Simulation summary

PET-OMat-S (machine-learned potential) predicts that PbSi$_2$C$_3$ (P6$_3$mc) (biaxially strained by +1.5% in the (11-20) plane) has an energy relative to the unstrained structure of 6.338 meV/atom and a ⟨σ$_∥$⟩ (tension positive) of 5.163 GPa.

PBEsol gives NbRu (P4/mmm) (-1% uniaxial strain along [110]) a unit-cell parameter a of 3.022 Å, a unit cell dimension c of 3.377 Å, a mass per unit volume of 10.45 g cm⁻³, an average nearest-neighbour interatomic distance of 2.711 Å, a shortest bond length from Ru to its first coordination sphere of 2.711 Å and a maximum first-shell Ru–neighbour separation r$_{max}$ of 3.377 Å. In experiments on unstrained NbRu (P4/mmm), a = 3, c = 3.38 Å (diffraction).

MEAM (force field) gives Co$_3$Pd (C2/m) (biaxially strained by +1.5% in the (001) plane) an energy relative to the unstrained structure of 8.606 meV/atom and a ⟨σ$_∥$⟩ (tension positive) of 7.175 GPa.

HSE06+D3(BJ) gives stannite-type CuZn$_2$GaS$_4$ (under uniaxial strain of +2% in the [001] direction) a calculated direct band gap of 2.662 eV.

PBE gives SnGeSeTe (P4mm) (remark: doubtful: the gap is so narrow that the bands may be inverted) an electron effective mass m* of 0.28 mₑ.

PBE gives HfGe4SiN8 (C2/m) (-2.25% uniaxial strain along [001]) a calculated direct band gap of 1.004 eV.

PBEsol gives Hf$_4$Al$_2$CN (P-3m1) (biaxially strained by +0.5% in the (0001) plane) a lattice strain perpendicular to the (0001) planes of -0.407 %.

PBEsol predicts that ScBi2FeO6 (R3) (+1.2% biaxial strain in the (0001) plane) has a unit-cell parameter a of 5.712 Å, a unit cell dimension c of 13.93 Å, a mass per unit volume of 7.783 g cm⁻³, an average nearest-neighbour interatomic distance of 2.066 Å, a shortest bond length from Sc to its first coordination sphere of 2.051 Å and a maximum first-shell Sc–neighbour separation r$_{max}$ of 2.191 Å.

PBE predicts that argutite (GeO$_2$) has a bulk elastic modulus of 202 GPa. As measured, it has a bulk modulus of 265 GPa (rutile).

PBEsol predicts that SrCa3Zn2N4 (Amm2) has a cell volume per atom of 16.5 Å³/atom.

rev-vdW-DF2 gives WMoTe$_4$ (P-3m1) (under uniaxial strain of +2% in the [0001] direction) a calculated VBM–CBM gap of 0.74 eV.

PBE predicts that MnN (I-4m2) has a mean density of states in a window of roughly ±0.4 eV centred on E$_F$ of 0.880 states/eV per atom and a largest atomic spin magnetic moment of 1.572 μB. Experimentally, MnN (θ, tetragonally distorted rocksalt, I4/mmm) has an ordered moment of 3.3 μB (for Mn, 298 K, neutron powder diffraction).

AM05 gives Ti$_2$CN (Pmmm) (Pmmm atomic arrangement) (remark: doubtful: it includes the strain energy of another functional's geometry) a ΔH$_f$ of -1.37 eV atom⁻¹.

PBEsol predicts that Ba$_2$CeTiO$_6$ (P4/mmm) has a cell volume per atom of 14.8 Å³/atom.

r2SCAN+rVV10 predicts that a sheet of SnSb2S2Te2 (remark: doubtful) has an ionization energy of 4.60 eV.

r2SCAN gives CdVCrO$_4$ (Cmcm) a net magnetization of 0.71 Bohr magnetons per atom.

WC gives rutile VO$_2$ (P4$_2$/mnm) (biaxially strained by +1.6% in the (001) plane) a net magnetization of 0.33 Bohr magnetons per atom.

LDA gives GeBiSbSe$_4$ (R3m) (+1.5% equibiaxial strain in (0001), other strain components zero) an average nearest-neighbour interatomic distance of 2.768 Å, a shortest bond length from Se to its first coordination sphere of 2.670 Å and a maximum first-shell Se–neighbour separation r$_{max}$ of 3.047 Å.

r2SCAN gives SiO2 (P6222) (+2% uniaxial strain along [0001]) a cell volume per atom of 13.7 Å³/atom. As measured, unstrained SiO2 (P6222) has a volume of 13.23 Å³/atom (diffraction).

PBE predicts that MgZnO$_2$ (P3m1) (biaxially strained by -2% in the (0001) plane) has a lowest optical phonon frequency at Γ (imaginary shown as negative) of 123.7 cm^-1 and an average ε$_∞$ of 3.725.

PBE gives YLuO$_3$ (P3m1) (biaxially strained by +1.2% in the (0001) plane) a static dielectric constant ε$_0$ of 22.4.

PW91 predicts that B20 MnSi (under uniaxial strain of +1.6% in the [111] direction) has a calculated VBM–CBM gap of 0.00 eV. Experiment gives unstrained MnSi (P213) a band gap of 0 eV (a metal, no gap).

PW91 predicts that Nb$_2$O$_5$ (I4/mmm) has a cell volume per atom of 19.3 Å³/atom. In experiments on Nb2O5 (C2/c), the volume is 11.91 Å³/atom (diffraction).

r2SCAN gives Cd$_2$Zn$_2$S$_3$Se (P3m1) a lowest optical phonon frequency at Γ (imaginary shown as negative) of 33.86 cm^-1.